Calculated properties

Compound	Symmetry	System	Theory	Remark	Result	experiment
tetragonal C2Hf3N	I4/mmm	-	PBEsol	doubtful: two programs disagree under PBEsol	bulk modulus B 262 GPa	-
ZnTiO3	P-1	+2% biaxial strain in the (001) plane	rigid-ion Morse (force field)	-	average volume per atom 14.4 Å³ per atom	-
hexagonal ordered LaNiAs0.5P0.5	P-6m2	-	LAK	-	average volume per atom 20.6 Å³ per atom	-
cubic Co2GaGe	Fm-3m	+4.5% isotropic strain within the (001) plane	HSEsol	-	calculated bandgap 0.00 eV	-
monoclinic O5Sb2Sr2	C2/m	-	HSE06	-	E_form -1.88 eV/atom	-
Cs2NaInCl6	Fm-3m	-	r²SCAN	-	theoretical density 3.462 g/cm^3; average nearest-neighbor distance ⟨dNN⟩ 2.794 Å; lattice parameter along the a axis 10.57 Å; mean distance between the sodium site and the 6 closest atoms 2.759 Å	a = 10.536 Å (powder X-ray diffraction)
CsAuO2	C2/m	-	PBEsol	doubtful: two programs disagree under PBEsol	E_form -0.78 eV/atom	-
GaAl5N5P	P3m1	-	WC	doubtful: it includes the strain energy of another functional's geometry	E_form -1.11 eV/atom	-
Be2Sn2BiSb3	C2	-	HSE06	-	calculated bandgap 0.46 eV	-
monoclinic As2Ga2InP	Cm	-	LDA	-	E_form -0.29 eV/atom	-
cubic MgO4Ti2	Fd-3m	uniaxial [001] strain of +2%	PET-MAD-S 1.6 (machine-learned potential)	-	average volume per atom 10.8 Å³ per atom	-
orthorhombic Cd2HgSeTe2	Imm2	-	PET-OMAD-S (machine-learned potential)	-	average volume per atom 32.3 Å³ per atom	-
cubic CoFeSiTi	F-43m	+1.5% equibiaxial strain in (001), other strain components zero	vdW-DF	-	magnetic moment per atom 0.25 Bohr magnetons per atom	unstrained CoFeSiTi (F-43m): saturation moment per atom 0.3108 μB (magnetometry)
orthorhombic BrF5	Cmc2_1	-	rVV10	doubtful: it relaxed to a cell whose proportions differ from the given one's by over 8%	average volume per atom 14.9 Å³ per atom	-
Ba6Sr2CaZn3	Cmm2	-	r²SCAN	-	near-Fermi-level density of states (DOS, window half-width ≈ 0.4 eV) 1.124 states/eV per atom; highest Gamma-point phonon wavenumber of the calculated cell 129.7 cm^-1; energy relative to the composition-weighted average of Ba2SrZn and Ba2CaZn in their P4mm forms 1.887 meV atom⁻¹	-
Ti2TaNbC4	P4mm	-	HSE06	-	average volume per atom 10.6 Å³ per atom	-